ε-CoSi (+1% axial strain in the [001] direction) was studied in GFN1-xTB (tight binding) (remark: without LO-TO splitting), where its highest zone-center phonon frequency equals 410 cm-1. When unstrained CoSi (B20 cubic, P213) is measured, the highest zone-centre phonon is 423.4 cm⁻¹ (single crystal, 40 K, inelastic neutron scattering).